When 1T-SnSe₂ (sheared by +1.8% between the [11̄00] and [0001] axes) is calculated with rev-vdW-DF2 (remark: doubtful: the gap is so narrow that the bands may be inverted), the hole mass (harmonic mean over directions) is 0.593 m_e.
When CeIrSi3 (space group I4mm) is calculated with GGA-PBE, the formation energy is -0.83 eV per atom.
We ran LDA on the indium gallium aluminum phosphide In₂Ga₃AlP₆ (space group Cm, No. 8) (remark: doubtful: it includes the strain energy of another functional's geometry) and found that its formation energy is -0.13 eV per atom.
We ran GGA-PBEsol on hexagonal Fe₂P and found that its density of states within about 0.2 eV of the Fermi level is 1.138 states/eV per atom and its largest spin moment on one atom is 2.065 μB. As measured, it has an ordered moment of 2.2 μB (for Fe, the largest, at the site with five P neighbours, by neutron diffraction).
We ran rSCAN on BaMgGa4 (space group Pmmm) and found that its calculated band gap is 0.00 eV.
When CdZnO2 (space group P3m1) (-0.5% biaxial strain in the (0001) plane) is calculated with r²SCAN, the volume is 14.0 Å³ per atom.
We ran GGA-PBE on PbGeSi₂N₄O₂ (space group P1, No. 1) and found that its density is 4.896 g/cm³, its mean distance to the nearest neighbour is 1.744 Å, its lattice constant a is 5.176 Å, its lattice constant b is 5.577 Å, its lattice constant c is 5.586 Å and its mean distance from the Pb site to its 4 nearest neighbours is 2.140 Å.
We ran PW91 on anti-NiAs-type NbN and found that its density of states within about 0.2 eV of the Fermi level is 0.200 states/eV per atom.